Calculated properties

Q: What does r2SCAN+U give for As2Cu3O8 in P-1?
A: The volume is 11.8 Å³ per atom.
Measurements on As2Cu3O8 (P21/c) find a volume of 11.37 Å³/atom (diffraction).

Task: estimate the r2SCAN result for wolframite-type O4ScTa.
Answer: volume 11.6 Å³ per atom

Task: estimate the r2SCAN result for Co3RuY3 in Cmcm.
Answer: volume 19.1 Å³ per atom

Task: estimate the r2SCAN result for ordered Mg0.75Zn0.25S in P-43m.
Answer: volume 21.9 Å³ per atom